{"compound": "W2Mo3", "space_group": "C2/m", "method": "DFT (r2SCAN)", "computed electronic band gap [eV]": 0.00}
{"compound": "NbNO5", "space_group": "P4/nmm", "method": "sX-LDA", "computed direct band gap [eV]": 4.182}
{"compound": "HfZrO2Se2", "space_group": "Pmm2", "system": "at 10 GPa", "method": "DFT-PBEsol", "lowest optical phonon frequency at Γ (imaginary shown as negative) [cm-1]": 61.60}
{"compound": "TaCo6Al5", "space_group": "Cmmm", "method": "PET-OMat-S (machine-learned potential)", "Hill-averaged shear modulus GH [GPa]": 68.27, "Young's modulus (Voigt–Reuss–Hill average) [GPa]": 181.4, "Hill-averaged Poisson ratio": 0.329, "longitudinal wave velocity of the polycrystalline aggregate [km/s]": 5.930, "aggregate shear-wave velocity VS [km/s]": 2.995, "Debye temperature from elastic constants [K]": 434.6}
{"compound": "PbSi4", "space_group": "Imm2", "method": "DFT-PBEsol", "E_form [eV per atom]": 0.23}
{"compound": "scheelite scandium vanadate", "method": "DFT (r2SCAN)", "computed direct band gap [eV]": 2.728, "expt.": "ScVO4 (I41/amd): optical gap = 3.49 eV (77 K, lowest band of the luminescence excitation spectrum)"}
{"compound": "TaNb2Ni2Al7", "space_group": "Cm", "method": "DFT-PBEsol", "mean atomic volume [Å3/atom]": 14.9}
{"compound": "CdSnBi2", "space_group": "Fm-3m", "system": "under 3 GPa pressure", "method": "r2SCAN+SOC", "DOS within ~0.2 eV of EF [states/eV per atom]": 0.603, "mean Fermi velocity ⟨vF⟩ [10⁵ m/s]": 7.382}
{"compound": "C4H12I4N2", "space_group": "P-1", "system": "under 4 GPa pressure", "method": "hybrid DFT (HSE06)", "computed direct band gap [eV]": 2.642}
{"compound": "EuCo4P3", "space_group": "P4/mmm", "system": "+1% biaxial strain in the (001) plane", "method": "DFT (r2SCAN)", "magnetization M [μ_B/atom]": 0.86}
{"compound": "C7H7FO4", "space_group": "P-1", "method": "rVV10", "bulk modulus B0 [GPa]": 11}
{"compound": "Nb2Ru", "space_group": "P-3m1", "method": "revTPSS", "DOS within ~0.2 eV of EF [states/eV per atom]": 0.468}